RbCuC2 (P4/mmm) was studied in SevenNet-0 (machine-learned potential), where its volume per atom equals 25 Å³ per atom. Experimentally, RbCuC2 (P4/mmm) has a volume of 24.47 Å³/atom (diffraction).
Within PBEsol, TiP-type HfAs (No. 194) (+2% biaxial strain in the (0001) plane) is found to have a volume per atom of 20 Å³ per atom.
Sc₃MoCo₄ (No. 123) was studied in PBEsol, where its volume per atom equals 14 Å³ per atom.
Ag₂Au₃In (No. 5) was studied in SevenNet-0 (machine-learned potential), where its volume per atom equals 19 Å³ per atom.